formula, symmetry, case, theory, remark, result, expt.
Cu7In, "Fm-3m, #225", -, r2SCAN, -, density of states within about 0.4 eV of the Fermi level 0.257 states/eV per atom, -
Ca3IrNi6B2, C2/m, -, BEEF-vdW, -, density of states within about 0.4 eV of the Fermi level 0.526 states/eV per atom, -
ordered LaHf0.5Zr0.5Pt, "Ibam, #72", -, PBEsol, -, formation energy -0.79 eV/atom, -
ordered GaP0.25As0.75, "Pm, #6", "neutral V_P defect (site 1 of 2), 32-site supercell", r2SCAN, -, calculated gap between filled and empty levels 0.000 eV, -
Mg3Cd3S5Se, "Pm, #6", "neutral Cd_Mg defect (site 2 of 3), 24 atoms per supercell, pure elements as reference", r2SCAN, -, formation energy 1.66 eV, -
ZrTa3Ga2, Fmm2, "(110) surface, 4.5 Å film", PBEsol, -, density of states within about 0.2 eV of the Fermi level 0.794 states/eV per atom, -
Zr2Pt2GaAl, Amm2, -, PBEsol, -, density of states within about 0.4 eV of the Fermi level 0.576 states/eV per atom, -
Hf2Ni2Zn3, C2/m, "(001) surface, 11.6 Å film", HSE06, -, work function 4.03 eV, -
La3Pd, Pnma, "(100) surface, 3.6 Å film", HSE06, doubtful: it includes the strain energy of another functional's geometry, surface energy 0.98 J/m2, -
CaPtZn2, "R3m, #160", "(11-20) surface, t_film = 4.4 Å", PBEsol, -, surface energy 0.98 J/m2, -
Ba2La2ZnW2O12, "R-3, #148", "Nb_W defect, 1 of 4 replaced", r2SCAN, -, calculated widest gap near the Fermi level 3.458 eV; calculated gap between filled and empty levels 0.000 eV, "undoped Ba2La2ZnW2O12 (R-3): band gap 3.75 eV (powder, diffuse reflectance)"
Mg3TiRh4, "P4/mmm, #123", -, LDA, -, density of states within about 0.4 eV of the Fermi level 0.424 states/eV per atom, -
SrCrNiP2, "I-4m2, #119", "(100) surface, t_film = 3.8 Å", MACE-MPA-0 (machine-learned potential), -, surface energy 1.12 J/m2, -
BaCuMnSe3, Cmcm, -, PBEsol, -, lattice constant a 3.974 Å; lattice constant b 13.47 Å; lattice constant c 9.843 Å, -
TiAuZn2, "Fm-3m, #225", -, r2SCAN, -, density of states within about 0.4 eV of the Fermi level 0.749 states/eV per atom, -
Pt3Pd2Ga, C2/m, "(010) surface, 8.4 Å film", r2SCAN, -, density of states within about 0.2 eV of the Fermi level 1.128 states/eV per atom, -